Calculated properties

With HSE06, we obtain for orthorhombic TiMnAgSe4 [#74] a calculated energy gap of 0.00 eV.
With HSE06, we obtain for rhombohedral Co3AlSc2 [#166] (remark: doubtful: it relaxed to a cell whose proportions differ from the given one's by over 8%) a calculated energy gap of 0.00 eV.
Calculations on tetragonal Ti2SiGeO8 [#119] with PBEsol yield a calculated energy gap of 2.75 eV.
With r2SCAN, we obtain for Mo7Ru [Im-3m] (on the lattice of V7Ru) a calculated energy gap of 0.00 eV.
With PBEsol+DMFT, we obtain for alpha-MnMoO4-type chromium vanadate (under 3 GPa) a calculated energy gap of 2.17 eV. When CrVO4 (phase II) at ambient pressure is measured, the band gap is 2.6 eV.
Calculations on rhombohedral B2AsN [#160] with HSE06 (remark: doubtful) yield a calculated energy gap of 0.29 eV.
Calculations on orthorhombic Au5W [#65] with HSE06 yield a calculated energy gap of 0.00 eV.
Calculations on trigonal SnCd5S5Te [#156] (fixed Pb5SnS5Te cell) with HSE06 yield a calculated energy gap of 1.22 eV.
With r2SCANh, we obtain for orthorhombic Ti2LaLiO6 [#38] a calculated energy gap of 3.65 eV.
Calculations on monoclinic Si2H4O2SSe [#7] with rVV10 yield a calculated energy gap of 2.81 eV.
Calculations on Lu2CCl2 [R-3m] with rev-vdW-DF2 yield a calculated energy gap of 0.87 eV.
With OFR2, we obtain for rhombohedral BiCo2MgO6 [#146] (-3% equibiaxial strain in (0001)) a calculated energy gap of 0.00 eV.
Calculations on trigonal TaMo2Se2Te4 [#156] with rev-vdW-DF2 yield a calculated energy gap of 0.00 eV.
Calculations on palmierite-type strontium orthovanadate (+1.5% equibiaxial strain in (0001)) with B1WC yield a calculated energy gap of 5.19 eV. Measurements on unstrained Sr3V2O8 (R-3m) find a band gap of 3.45 eV (powder, 295 K, UV-visible diffuse reflectance).
With LDA, we obtain for cubic SnIr7 [#225] a calculated energy gap of 0.00 eV.
With PBEsol, we obtain for hexagonal InTi3N2 [#194] (under 16 GPa) a calculated energy gap of 0.00 eV.